DFT results

With PET-MAD-S 1.6 (machine-learned potential), we obtain for RhPt(11-20) surface in R-3m, #166 (9.5 Å thick film) a γ_surf of 2.35 J m-2.
With PBEsol, we obtain for the (100) surface of SiGe in Pmma (5.9 Å film, hydrogen-capped) a surface formation energy with respect to the bulk and H2 molecules of 0.260 J m-2.
With PBEsol, we obtain for the neutral V_Ga defect (9-fold site) in PdGa5 in I4/mcm, #140 (supercell size: 24 atoms, chemical potential limit: Pd-rich) an energy of formation of 0.53 eV.
Calculations on zinc-blende gallium nitride(110) surface in F-43m, #216 (4.8 Å thick film) with PBE yield an electron affinity χ of 4.35 eV. When GaN (P63mc) is measured, the electron affinity is 4.1 eV (n-type).
With PBEsol, we obtain for W2AlSi3 in P4mm an electronic DOS in a window of about ±0.4 eV centered on the Fermi energy of 0.332 states/eV per atom.
With PBEsol, we obtain for a neutral O vacancy in cristobalite-type BPO4 in I-4 (30-atom cell, from the pure elements) an energy of formation of 4.59 eV.
With r2SCAN, we obtain for Sc2GaN3 in Cmc21 an atomic volume of 12.6 Å3/atom.
Calculations on TaZrN in P31m, #157 with r2SCAN yield a crystal density of 10.92 g/cm^3, an average nearest-neighbour interatomic distance of 2.200 angstrom, a cell length a of 5.457 angstrom, a c-axis lattice parameter of 5.065 angstrom and an average distance between Zr and its 3 nearest neighbours of 2.267 angstrom.
With HSE06@PBE, we obtain for LaAgO2(11-20) surface in R-3m, #166 (7.6 Å thick film) a calculated minimum direct band gap of 4.036 eV.
With PBE+D3(BJ), we obtain for Hf3TiS4Se4 in P3m1, #156 a cell length a of 3.615 angstrom and a c-axis lattice parameter of 23.48 angstrom.
With r2SCAN, we obtain for the O_N defect (site 3 of 4) in α-germanium nitride (1 out of 16) a calculated max. energy gap near EF of 2.124 eV and a calculated energy gap between occupied and unoccupied states of 0.000 eV.
Calculations on the Si_As defect in LiAsF6 (lithium hexafluoroarsenate) in R-3, #148 (1 out of 4) with PBEsol (remark: doubtful: two programs disagree under PBEsol) yield a substitutional energy of -2.27 eV.
With r2SCAN, we obtain for BaSr4(10-11) surface in R-3m, #166 (10.9 Å thick film) an average nearest-neighbour interatomic distance of 4.227 angstrom, a vertical distance between the film's topmost and bottommost nuclei of 10.36 angstrom and a smallest interatomic separation of 4.197 angstrom.
With PBEsol, we obtain for α-magnesium hydride(001) surface (13.5 Å thick film) an electron affinity χ of 2.14 eV.
With PBEsol, we obtain for the (001) surface of rock-salt YBi in Fm-3m (6.3 Å film) an E_vac − EF of 4.06 eV.
Calculations on the neutral V_Hf defect (site 2 of 3) in Hf3ZrCN3 in R3m, #160 (32 atoms per supercell, pure elements as reference) with PET-OMat-S (machine-learned potential) yield an energy of formation of 2.29 eV.
Calculations on rock-salt aluminum arsenide(110) surface (13.0 Å thick film) with PBEsol yield an average nearest-neighbour interatomic distance of 2.569 angstrom, a vertical distance between the film's topmost and bottommost nuclei of 11.37 angstrom and a smallest interatomic separation of 2.500 angstrom.
With SevenNet-l3i5+D3(BJ) (machine-learned potential), we obtain for Hf2ZrSe6 in R-3, #148 an atomic volume of 24.6 Å3/atom.
Calculations on HfSn2Se6 in C2/m, #12 with LDA (remark: doubtful: it includes the strain energy of another functional's geometry) yield an enthalpy of formation of -0.61 eV atom⁻¹.
With revPBE+D3(BJ), we obtain for a sheet of Sb2Te3 in R-3m (3 layers) (remark: doubtful: the gap is so narrow that the bands may be inverted) a hole eff. mass (directional harmonic avg.) of 0.214 m0.
With optB88-vdW, we obtain for IrAgSi2(100) surface in Pmn2_1, #31 (7.1 Å thick film) an E_vac − EF of 4.83 eV.
With LDA, we obtain for a two-dimensional structure of Ge2SSe in P2_1/m, #11 (2L) a VBM depth below vacuum of 4.93 eV. In experiments on Ge2SSe (alloy, Pnma), the ionisation energy is 5.6 eV (XPS).
With PBE+D3(BJ), we obtain for W2S3Se in P3m1, #156 a cell length a of 3.184 angstrom and a c-axis lattice parameter of 24.58 angstrom.
With r2SCAN+D3(BJ), we obtain for a two-dimensional structure of WMoSe2Te2 in Pmn2_1, #31 (1 monolayer) an average nearest-neighbour interatomic distance of 2.614 angstrom, an out-of-plane distance between the outermost atoms of 3.921 angstrom, a cell length a of 3.386 angstrom and a cell length b of 6.122 angstrom.
With SevenNet-0+D3(BJ) (machine-learned potential), we obtain for the neutral H_i defect in Sr6AlGaN6 in P-6, #174 (28 atoms per supercell, pure elements as reference) an energy of formation of -0.69 eV.
With LDA (VWN), we obtain for In2B(001) surface in Pnnm, #58 (9.5 Å thick film) (remark: doubtful: it includes the strain energy of another functional's geometry) a γ_surf of 1.00 J m-2.
With PBE+D3(BJ), we obtain for a two-dimensional structure of NaBiCl4 (sodium tetrachlorobismuthate) in C2/m, #12 (1 monolayer) an average nearest-neighbour interatomic distance of 2.731 angstrom, an out-of-plane distance between the outermost atoms of 3.114 angstrom, a cell length a of 4.064 angstrom and a cell length b of 7.114 angstrom.
Calculations on the neutral V_Ga defect (site 3 of 3) in Ga3Al5As4Sb4 in P3m1, #156 (cell size N_atoms = 48) with PBE (remark: doubtful: the moment doesn't fit the electron count, so bands are partly filled on this k-mesh) yield a total spin moment per cell of 1.61 μB and a max. atomic spin moment ms of 0.272 μB.
With PBEsol, we obtain for the neutral V_N defect in Zr2N in P4_2/mnm, #136 (cell size N_atoms = 24) an avg. 1NN radial relaxation around the defect (+ outward, − inward) of 0.048 angstrom and a maximum host-atom displacement Δr_max of 0.081 angstrom.
Calculations on CoNiB2(100) surface in Pmn2_1, #31 (5.9 Å thick film) with r2SCAN+rVV10 yield an E_vac − EF of 5.37 eV.
With PBE, we obtain for CsRbSnBr2I4 in Cm, #8 an atomic volume of 45.3 Å3/atom.
Calculations on H2FeO2 in P-3m1, #164 with LDA+U yield a total magnetic moment per atom of 0.80 μ_B/atom.